At the r²SCAN+rVV10 level, Be12 Mn1 [I4/mmm] shows a cell volume per atom of 8.2 Å³ per atom.
According to DFT (r2SCAN), alpha-aluminium phosphate has a cell volume per atom of 12.9 Å³ per atom. When it is measured, the volume is 12.89 Å³/atom (diffraction).